CeCuOS (P4/nmm): theory against experiment

Volume
- calculated, PBEsol: 15.33 Å³/atom
- calculated, SevenNet-0 (machine-learned potential): 15.99 Å³/atom
- calculated, MACE-MPA-0 (machine-learned potential): 16.39 Å³/atom
- calculated, BEEF-vdW: 16.69 Å³/atom
- calculated, r2SCAN: 16.34 Å³/atom
- calculated, HSE06: 16.62 Å³/atom
- experiment: 16.06 Å³/atom (diffraction)

Lattice constant a
- calculated, PBEsol: 3.838 Å
- experiment: 3.923 Å (diffraction)

Lattice constant c
- calculated, PBEsol: 8.327 Å
- experiment: 8.348 Å (diffraction)